According to HSEsol, Cu2GaAlO4 in Pnnm, No. 58 (-3% biaxial strain in the (001) plane) has a theoretical VBM–CBM gap of 3.3 eV. Experiment gives unstrained CuAl0.5Ga0.5O2 (alloy, R-3m) a band gap of 2.84 eV (optical absorption). At the r2SCAN level, Zn2CuGeO4 in R3m, No. 160 shows an electronic density of states near the Fermi level (within about 0.2 eV) of 0.422 states/eV per atom. At the PBEsol level, Ga5Sb4Bi in I-4m2, No. 119 (remark: doubtful: it includes the strain energy of another functional's geometry) shows a formation enthalpy of -0.1 eV per atom. At the PBE level, CdPbSe2 in P4mm, No. 99 (at 2 GPa) shows an electronic density of states near the Fermi level (within about 0.2 eV) of 0.179 states/eV per atom and an average band velocity magnitude at EF of 4.821 10⁵ m/s. At the PBE level, HfVN2 in Ama2, No. 40 shows a net spin moment of 0.1 μB/atom. According to PBE+D3(BJ), ordered MoS1.75Se0.25 in Cm, No. 8 (+0.5% uniaxial strain along [010]) has a V/N of 18 A^3/atom. At the PBEsol level, ordered Cd0.5Hg0.5S in Cm, No. 8 (remark: doubtful: the gap is so narrow that the bands may be crossed or inverted) shows a theoretical direct band gap of 0.107 eV. According to PBEsol, MnAu2 in I4/mmm, No. 139 (-1.5% biaxial strain in the (001) plane) has a cell length a of 3.295 angstrom, a ρ of 15.47 g/cm^3, an average nearest-neighbour interatomic distance of 2.724 angstrom, a smallest first-neighbour distance of manganese of 2.724 angstrom and a perpendicular strain ε⊥ along the (001) normal of 2.063 %. Experimentally, unstrained MnAu2 (body-centred tetragonal, I4/mmm) has a density of 15.33 g/cm³ (powder, Debye-Scherrer X-ray diffraction). Experimentally, unstrained MnAu2 (MoSi2 type, I4/mmm) has a = 3.37, c = 8.78 Å. According to SevenNet-0 (machine-learned potential), Y4HfZrO10 in Amm2 (+2.25% biaxial strain in the (100) plane) has an energy relative to the unstrained structure of 13.00 meV/atom and an average in-plane normal stress (+ tensile, − compressive) of 5.670 GPa. At the PBE level, Mn4Al13P4 in F-43m, No. 216 shows a cell length a of 10.74 angstrom. According to EAM (force field), Pd in I4/mmm, No. 139 (remark: doubtful: it relaxed to a cell whose proportions differ from the given one's by over 8%) has a V/N of 15 A^3/atom. As measured, Pd (Fm-3m) has a volume of 14.71 Å³/atom (diffraction). According to r2SCAN, SnWO5 in Pmn21 has an electron effective mass of 0.65 mₑ. At the HSE03 level, HfZrO4 in R-3m (at 6 GPa) shows a theoretical VBM–CBM gap of 4.9 eV. According to PBEsol, CsCl-type TiRh (remark: doubtful) has an average band velocity magnitude at EF of 3.215 10⁵ m/s. According to GFN1-xTB (tight binding), SnSi6C7 in I-4m2, No. 119 (+2% biaxial strain in the (001) plane) has a theoretical VBM–CBM gap of 1.8 eV. According to RPBE, Sb2RuFeO6 in R3, No. 146 (remark: doubtful: it includes the strain energy of another functional's geometry) has a formation enthalpy of -0.9 eV per atom.